Simulation summary

- tetragonal Ga2 Mg1 N4 Si1 (I-42m, #121): PBEsol bulk modulus 187 GPa
- TiIrCoCu (F-43m), on the lattice of TiIrCoAl: LDA density of states within about 0.2 eV of the Fermi level 1.272 states/eV per atom, mean Fermi velocity 2.048 10⁵ m/s, spin polarisation near the Fermi level -25.13 %, largest spin moment on one atom 0.313 μB
- tetragonal Fe6 Hf1 Ir1 (P4/mmm, #123), constrained to the VFe6Ir lattice: r2SCAN density of states within about 0.2 eV of the Fermi level 0.439 states/eV per atom, spin polarisation near the Fermi level -7.02 %, largest spin moment on one atom 2.750 μB
- KRb3Li4Te4 (P-1): HISS calculated band gap 3.4 eV
- rhombohedral Ag3 Ga4 Pt1 (R3, #146): vdW-DF3-opt2 density of states within about 0.2 eV of the Fermi level 0.385 states/eV per atom
- monoclinic Pt1 S4 Ta1 (P2/m, #10), at 2 gigapascals: r2SCAN+D3(BJ) longest distance from Pt to its first shell of neighbours 2.418 Å, change in volume -4.673 %
- tetragonal Ag4 Al1 Sb2 Sn1 (P-4m2, #115), constrained to the Ag4InSnSb2 lattice: HSEsol calculated band gap 0.0 eV
- tetragonal Ir3 Mn1 (I4/mmm, #139), collinear up-up-down state: PBEsol magnetic moment 0.1 μB/atom
- rhombohedral C2 Hf1 V2 (R-3m, #166): PBEsol calculated band gap 0.0 eV
- rhombohedral Al6 In1 Sb7 (R3, #146): SevenNet-0+D3(BJ) (machine-learned potential) (remark: without LO-TO splitting) highest zone-center phonon 298 cm-1
- monoclinic Co1 Ni3 Si4 Ti4 (Pm, #6), under uniaxial strain of -1.5% in the [010] direction: PET-OMat-S (machine-learned potential) volume 13 Å³/atom
- BeCd5Se6 (P3m1): revTPSS calculated smallest direct gap 0.923 eV
- UReB3 (P63/mmc), +1.6% uniaxial strain along [11-20]: r2SCAN lowest optical phonon at the zone centre (negative if imaginary) 120.4 cm⁻¹
- cubic boron nitride: LDA mean electronic relative permittivity 4.563, long-wavelength refractive index (mean over directions) 2.136, birefringence (extraordinary less ordinary index) 0.000 [lab value: electronic permittivity = 4.5, refractive index = 2.117 (zincblende, visible range); BN (hexagonal layered (hBN), P63/mmc): size of the birefringence = 0.9 (single crystal, at 250 nm, optically negative, imaging spectroscopic ellipsometry)]
- tetragonal Ga1 Pt9 Sc2 (P4/mmm, #123): HISS density of states within about 0.4 eV of the Fermi level 0.464 states/eV per atom
- orthorhombic Ag7 Al1 (Fmmm, #69): SevenNet-0 (machine-learned potential) lowest optical phonon at the zone centre (negative if imaginary) 45.86 cm⁻¹
- In3B5N5As3 (P3m1): rev-vdW-DF2 volume 13 Å³/atom
- tetragonal O1 P1 Ru1 Y1 (P4/nmm, #129), ε_biax = -0.5% in the (001) plane: HISS density of states within about 0.2 eV of the Fermi level 0.177 states/eV per atom
- tetragonal Cu1 Fe1 Hf2 (P4/mmm, #123): r2SCAN-L formation energy -0.2 eV/atom
- monoclinic Ag2 Mg1 Mn1 O4 (P2/m, #10): HSE06 volume 12 Å³/atom
- orthorhombic Co1 Pd2 (Cmcm, #63): EAM (force field) (remark: without LO-TO splitting) highest zone-center phonon 238 cm-1
- Mn3Al2Ge (Cmmm): PET-OMat-S (machine-learned potential) shear modulus (Hill average) 75.15 GPa, Young's modulus (Hill average) 191.2 GPa, Poisson's ratio (Hill average) 0.272, longitudinal speed of sound in a polycrystal 6.257 km/s, transverse speed of sound in a polycrystal 3.502 km/s, elastic Debye temperature 491.6 K
- hexagonal La3 Ni1 Rh2 Sn3 (P-62m, #189): MACE-MPA-0 (machine-learned potential) shear modulus (Hill average) 37.92 GPa, Young's modulus (Hill average) 99.06 GPa, elastic constant C11 131.4 GPa, elastic constant C12 58.83 GPa, elastic constant C13 65.21 GPa, elastic constant C33 125.1 GPa
- monoclinic Cr2 Ge4 Se1 Te5 (C2/m, #12): SevenNet-0 (machine-learned potential) shear modulus (Hill average) 27.43 GPa, Young's modulus (Hill average) 68.70 GPa, Poisson's ratio (Hill average) 0.252, longitudinal speed of sound in a polycrystal 3.689 km/s, transverse speed of sound in a polycrystal 2.124 km/s, elastic Debye temperature 239.2 K